Calculated properties

Formula & Symmetry & Case & measured & Functional & Remark & top zone-centre optical mode [1/cm] \\
\hline
RbB2C6 & Amm2 & - & - & PET-OMat-S (machine-learned potential) & without LO-TO splitting & 1335 \\
HgMgAg2As2S6 & P1 & - & - & PET-OMat-S (machine-learned potential) & without LO-TO splitting & 361 \\
Hg3SSe2 & P-3m1 & - & - & PET-MAD-S 1.6 (machine-learned potential) & without LO-TO splitting & 189 \\
GeSi3 & P3m1 & (10-10) in-plane biaxial strain of +2% & Si0.75Ge0.25 (diamond-type random alloy, Fd-3m): highest zone-centre phonon 502 cm⁻¹ (film, 300 K, Raman scattering) & GFN1-xTB (tight binding) & without LO-TO splitting & 429 \\
rutile TiO2 & - & (001) in-plane biaxial strain of -3% & unstrained TiO2 (P42/mnm): highest zone-centre phonon 828 cm⁻¹ (300 K, polarised Raman) & GGA-PBEsol & without LO-TO splitting & 853 \\
SnO2 & P3221 & - & SnO2 (rutile, P42/mnm): highest zone-centre phonon 782 cm⁻¹ (single crystal, B2g) & GGA-PBE & without LO-TO splitting & 714 \\
2H delafossite InCuO2 & - & - & InCuO2 (3-layer polytype, R-3m): highest zone-centre phonon 678 cm⁻¹ (powder, Raman) & GGA-PBEsol & without LO-TO splitting & 710 \\
LaTiAl4 & P6/mmm & +4.5% uniaxial strain along [11-20], other dimensions held & - & PET-MAD-S 1.6 (machine-learned potential) & without LO-TO splitting & 342 \\
In2AsSb & P3m1 & - & - & optB88-vdW & without LO-TO splitting & 193 \\
Ni9Fe2Mn & P4/mmm & - & - & MEAM (force field) & without LO-TO splitting & 308 \\
luzonite-type GaIn3As4 & P-43m & - & - & LDA & doubtful; without LO-TO splitting & 230 \\
β-Ge3N4 & - & - & Ge3N4 (Fd-3m): highest zone-centre phonon 856 cm⁻¹ (powder, Raman spectroscopy) & PET-MAD-S 1.6 (machine-learned potential) & without LO-TO splitting & 899 \\